{"compound": "α-PbO2-type SnO2", "space_group": "Pbcn, no. 60", "experiment": "SnO2 (Pbcn): band gap 3.74 eV (film, optical transmission)", "method": "GLLB-SC", "calculated band gap [eV]": 3.00}
{"compound": "alpha-ZrNI", "experiment": "a = 4.114, b = 3.724, c = 9.431 Å (on the paper's own axes), density 5.31 g/cm³ (FeOCl type, X-ray density, X-ray powder diffraction)", "method": "PBE+D3(BJ)", "length of lattice vector a [Å]": 3.734, "unit-cell edge length b [Å]": 4.101, "lattice parameter c [Å]": 9.367, "volumetric mass density [g cm⁻³]": 5.375, "average nearest-neighbor distance ⟨dNN⟩ [Å]": 2.414}